Calculated properties

PBE run on ReMgSrBaO6 in F-43m, uniaxially strained by -1.5% along [001] finished: volume per atom = 13.1 Å^3/atom
r2SCAN run on Al3NiPtMo in Amm2, uniaxially strained by -2.4% along [100] finished: volume per atom = 13.7 Å^3/atom
vdW-DF-cx run on SnZn4GeSi2N8 in P1 finished: me* = 0.22 m0
PBE+D3(BJ) run on WMoSe4 in P-3m1, +1.5% biaxial strain in the (0001) plane finished: strain energy Es = 5.907 meV per atom, average in-plane stress (tensile positive) = 3.220 GPa
SevenNet-l3i5+D3(BJ) (machine-learned potential) run on Sr2BrI3 in P3m1 finished: Hill-averaged shear modulus GH = 5.48 GPa, aggregate Young's modulus Y (VRH) = 14.34 GPa, C11 = 24.69 GPa, C12 = 10.32 GPa, C13 = 8.75 GPa, C33 = 13.26 GPa
PET-OMat-S (machine-learned potential) run on Mo3ZrN4 in Cmmm finished: incompressibility = 290 GPa
PBEsol run on anti-ThCr2Si2-type BiEr2O2 in I4/mmm finished: unit-cell parameter a = 3.807 Å, lattice parameter c = 13.67 Å, volumetric mass density = 9.644 g/cm³, mean NN distance = 2.466 Å, shortest O–neighbor distance in the first coordination shell = 2.192 Å, maximum distance from O to its first-shell neighbors = 2.192 Å [experiment: a = 3.845 Å (powder)]
HSE06 run on PtAs2 in C2/c, lattice fixed to that of NiAs2 finished: calculated direct gap Eg,dir = 1.133 eV
PBE run on Zn3Cs2GeAs4 in C222 finished: E_f = -0.36 eV atom⁻¹
PBEsol run on AlGa3N4 in Cm, under biaxial strain of +2% in the (001) plane, other dimensions fixed finished: calculated direct gap Eg,dir = 1.926 eV [experiment: AlGa3N4 (alloy, P63mc): band gap 3.95 eV (film, 106 nm, 300 K, spectroscopic ellipsometry)]
PBE run on rocksalt BN (remark: doubtful: it includes the strain energy of another functional's geometry) finished: relative energy vs. the P63/mmc polymorph = 1810 meV per atom
PBE+D4 run on Al3N2As in Imm2 finished: volume per atom = 13.3 Å^3/atom
PBE run on AlB2-type MgB2 in P6/mmm, uniaxially strained by +3% along [1-100] finished: unit-cell parameter a = 3.141 Å, lattice parameter c = 3.509 Å, volumetric mass density = 2.589 g/cm³, mean NN distance = 2.029 Å, shortest Mg–neighbor distance in the first coordination shell = 2.497 Å, maximum distance from Mg to its first-shell neighbors = 2.543 Å [experiment: unstrained MgB2 (P6/mmm): a = 3.083, c = 3.52 Å (polycrystal, from 98% crystalline boron), density 2.62 g/cm³ (X-ray density)]
r2SCAN run on Cs2MnTe2 in Ibam, -4.5% uniaxial strain along [010], other dimensions held finished: maximum atom-resolved spin moment = 4.381 μB, strain energy Es = 9.902 meV per atom, uniaxial stress (tension positive) = -1.666 GPa
PBE run on InCuO2 in P4/mmm, at 12 GPa finished: volume per atom = 11.3 Å^3/atom [experiment: InCuO2 (R-3m) at ambient pressure: volume 13.60 Å³/atom (diffraction)]
r2SCAN run on orthorhombic CrYO3, biaxially strained by +1% in the (100) plane (remark: not the ground state) finished: direction-averaged hole mass mh (harmonic mean) = 2.674 m0, maximum atom-resolved spin moment = 2.829 μB, strain energy Es = 2.069 meV per atom, average in-plane stress (tensile positive) = 3.204 GPa [experiment: unstrained CrYO3 (Pnma): ordered moment 2.96 μB (for Cr, 4.2 K)]